First-principles data

Compound & Space group & System & Functional & Result & measured \\
\hline
Mg3Zn2Te5 & I-4m2 & +1.5% uniaxial strain along [001] & HSE & theoretical lowest direct band-gap energy E$_{dir}$ 2.610 eV & - \\
RbLaPbF6 & P3 & - & TASK & theoretical lowest direct band-gap energy E$_{dir}$ 6.986 eV & - \\
KGaSiS$_{4}$ & I$\bar{4}$, tetragonal & - & r²SCAN & theoretical lowest direct band-gap energy E$_{dir}$ 3.700 eV & - \\
ThTeF$_{2}$ & Pmmn, orthorhombic & -2.4% strain along the [001] axis, no transverse cell relaxation & HSE & theoretical lowest direct band-gap energy E$_{dir}$ 2.174 eV; strain energy 4.858 meV atom⁻¹; uniaxial normal stress (compression negative) -3.414 GPa & - \\
ordered GaAs$_{0.8}$Sb$_{0.2}$ & I$\bar{4}$m2, tetragonal & - & HSE & theoretical lowest direct band-gap energy E$_{dir}$ 0.974 eV & - \\
ZnMoN$_{2}$ & P6$_{3}$/mmc, hexagonal & - & GLLB-SC & theoretical lowest direct band-gap energy E$_{dir}$ 1.722 eV & - \\
Li$_{2}$CdI$_{4}$ & I$\bar{4}$2m, tetragonal & - & HSE & theoretical lowest direct band-gap energy E$_{dir}$ 4.100 eV & - \\
AgAlCl$_{3}$Br & P1, triclinic & - & evGW0@r2SCAN & theoretical lowest direct band-gap energy E$_{dir}$ 6.635 eV & - \\
ordered In$_{0.25}$Al$_{0.75}$P$_{0.5}$As$_{0.5}$ & Amm2, orthorhombic & under uniaxial strain of +2.4% in the [100] direction & r²SCAN & theoretical lowest direct band-gap energy E$_{dir}$ 1.656 eV & - \\
tetracyanoethylene & P2$_{1}$/c, monoclinic & P = 1 GPa & GLLB-SC & theoretical lowest direct band-gap energy E$_{dir}$ 3.095 eV & - \\
ordered Cs$_{0.5}$Rb$_{0.5}$AuTeSe$_{2}$ & C2, monoclinic & +1% strain along the [100] axis, no transverse cell relaxation & rev-vdW-DF2 & theoretical lowest direct band-gap energy E$_{dir}$ 1.191 eV & - \\
Be3N2 & P63/mmc & +2.4% biaxial strain in the (0001) plane, other dimensions held & HSE & theoretical lowest direct band-gap energy E$_{dir}$ 5.958 eV; strain energy 14.55 meV atom⁻¹; mean in-plane stress σ$_{∥}$ (positive = tensile) 13.67 GPa & Be3N2 (Ia-3): band gap = 3.8 eV (film, ellipsometry) \\
AuCu$_{2}$PS$_{4}$ & I$\bar{4}$2m, tetragonal & - & HSE & theoretical lowest direct band-gap energy E$_{dir}$ 2.025 eV & - \\
Ca$_{3}$PbS$_{4}$ & P4/mmm, tetragonal & P = 8 GPa & HSE & theoretical lowest direct band-gap energy E$_{dir}$ 1.448 eV & - \\
Fr$_{2}$CdTe$_{2}$ & Ibam, orthorhombic & - & DD-PBE0 & theoretical lowest direct band-gap energy E$_{dir}$ 2.888 eV & - \\
YTaN2O & Pmc21 & - & GGA-PBEsol & theoretical lowest direct band-gap energy E$_{dir}$ 1.894 eV & YTaN2O (alloy, Pnma): band gap = 2.1 eV (diffuse reflectance) \\